DFT results

We ran PBE on In3AlSb3As in No. 160 and found that its volume is 33.0 Å^3/atom.
When BAs in No. 187 is calculated with GFN1-xTB (tight binding), the compression modulus is 74 GPa. As measured, BAs (cubic, F-43m) has a bulk modulus of 142 GPa (single crystal).
We ran PBE on NiSi in No. 59 (remark: without LO-TO splitting) and found that its highest optical phonon frequency at Γ is 400 cm-1. When NiSi (Pnma) is measured, the highest zone-centre phonon is 398 cm⁻¹ (film, Raman scattering at room temperature).
We ran r2SCAN on Pb2ZrSnO6 in Fm-3m and found that its electron band mass is 0.30 mₑ.
We ran PBEsol on InGaAl2Sb4 in No. 25 (at 4 GPa) and found that its softest optical mode frequency at q = 0 (negative if unstable) is 31.25 cm-1.
When MnIrPt4Al2 in R-3m is calculated with PBEsol, the net magnetic moment μ is 0.52 Bohr magnetons per atom.
We ran MACE-MPA-0 (machine-learned potential) on CuGaO2 in R3m (+1.5% uniaxial strain along [11-20]) and found that its strain energy is 0.828 meV per atom and its uniaxial normal stress (compression negative) is 1.435 GPa.
We ran PBE+D3(BJ) on PtTe2 in P-3m1 and found that its volume is 24.1 Å^3/atom. In the lab, it shows a volume of 24.43 Å³/atom (diffraction).
We ran SCAN on Cs2PbSnI6 in No. 123 and found that its calculated band gap E_g is 0.97 eV. In the lab, Cs2PbSnI6 (alloy, Pnma) shows a band gap of 1.35 eV (film, optical absorption onset).
We ran HSE06@PBE on MgCdSn2O6 in No. 146 (+1.5% uniaxial strain along [0001]) and found that its calculated lowest direct bandgap is 3.446 eV.
We ran LDA on GeSi3O8 in C2 (+0.8% biaxial strain in the (001) plane) and found that its a-axis length is 7.004 Å, its cell length b is 6.994 Å, its unit-cell parameter c is 6.832 Å, its mass density is 2.827 g/cm^3, its average distance from each atom to its closest neighbor is 1.623 Å and its distance from silicon to the closest atom in its first coordination shell is 1.609 Å.
We ran PBE on ZrSiO4 in No. 186 and found that its softest optical mode frequency at q = 0 (negative if unstable) is 22.13 cm-1.
We ran LDA on MgZnO2 in No. 156 (+1.5% biaxial strain in the (0001) plane) and found that its strain along the (0001) plane normal is -2.011 %.
When Ba2OsGaO6 in No. 225 is calculated with r2SCAN (remark: not the ground state), the calculated band gap E_g is 0.79 eV.
When cubic Laves phase LaAl2 in Fd-3m (at 3 GPa) is calculated with PET-OMAD-S (machine-learned potential) (remark: without LO-TO splitting), the highest optical phonon frequency at Γ is 335 cm-1.
We ran MACE-MPA-0 (machine-learned potential) on GeGa2Te4 in No. 119 (at 3 GPa) and found that its volume is 26.3 Å^3/atom.